Computed values

Within r²SCAN, CaAgSe2 (Cm) is found to have a volume per atom of 25.6 Å3/atom.
Within GGA-PBEsol, Ni9Sn (P4/mmm) is found to have a volume per atom of 11.2 Å3/atom.
Cu5GaO3S (Pc) (nonmagnetic calculation) was studied in r²SCAN+rVV10, where its volume per atom equals 12.5 Å3/atom.
Cr3Mn2 (P-42_1m) was studied in r²SCAN+rVV10, where its volume per atom equals 14.0 Å3/atom.
MnTiIrO6 (P312) was studied in r²SCAN+U, where its volume per atom equals 10.5 Å3/atom.
When La2Si2O7 (P-1) is measured, the volume is 13.17 Å³/atom (diffraction). G-type lanthanum disilicate was studied in HSE, where its volume per atom equals 14.4 Å3/atom.
Cu2Ti2O5 (P2) was studied in r²SCAN, where its volume per atom equals 12.0 Å3/atom.
RbNaCoMnSe3 (Cm) was studied in r²SCAN, where its volume per atom equals 26.9 Å3/atom.
SmAgUO5 (C2/m) was studied in r²SCAN, where its volume per atom equals 14.2 Å3/atom.
Within r²SCAN+rVV10, Ga(C2N3)(CN2) (Pnma) is found to have a volume per atom of 14.9 Å3/atom.
CuGa3O6 (P2/m) was studied in r²SCAN, where its volume per atom equals 10.4 Å3/atom.
Within r²SCAN, ZnPtO2 (R-3m) is found to have a volume per atom of 11.3 Å3/atom.
Within r²SCAN, MnFeAl4 (P4/mmm) is found to have a volume per atom of 13.3 Å3/atom.
Within r²SCAN, Mn4Fe2GaGe (Amm2) is found to have a volume per atom of 13.0 Å3/atom.
Hf2Se5 (P21/m) was studied in r²SCAN+rVV10, where its volume per atom equals 24.5 Å3/atom.
Within r²SCAN, Li2ScGa (Fm-3m) is found to have a volume per atom of 15.8 Å3/atom.